Simulation summary

We ran HSE on B3P2N (space group P3m1) and found that its conduction-band effective mass is 0.48 mₑ.
When anhydrite (CaSO₄) (+1.6% uniaxial strain along [100]) is calculated with r²SCAN, the softest optical mode frequency at q = 0 (negative if unstable) is 59.52 cm^-1, the mean κ_lat (T = 300 K) is 5.433 W/(m K) and the directionally averaged lattice thermal conductivity at 300 K without isotope scattering is 5.488 W/(m K). Experiment gives CaSO4 (anhydrite, Cmcm) a thermal conductivity of 5.61 W/(m K) (polycrystal, 293 K, natural aggregate, density 2.91 g/cm3, mean of 3).
When SnSi₄Ge₂C (space group Cm, #8) (-3% biaxial strain in the (001) plane) is calculated with r²SCAN, the V/N is 18.5 Å³ per atom.
We ran r²SCAN on Pd₂B (space group Pnnm, #58) (+1% uniaxial strain along [001]) (remark: without LO-TO splitting) and found that its maximum zone-center phonon frequency (no LO-TO splitting) is 564 cm^-1.
When Zr6Sn2O (space group P-3m1) is calculated with GGA-PBEsol, the V/N is 19.4 Å³ per atom.
We ran HSE on beta-Sn (space group I4₁/amd, #141) (-0.5% uniaxial strain along [001]) and found that its V/N is 27.3 Å³ per atom. Experimentally, unstrained Sn (I41/amd) has a volume of 27.06 Å³/atom (298 K, diffraction).
We ran GGA-PBEsol on SrAu (space group R-3m, #166) and found that its Debye temperature from elastic constants is 120.2 K.
We ran SevenNet-0 (machine-learned potential) on Pd₂PtAu (space group P4/mmm, #123) (remark: without LO-TO splitting) and found that its maximum zone-center phonon frequency (no LO-TO splitting) is 144 cm^-1.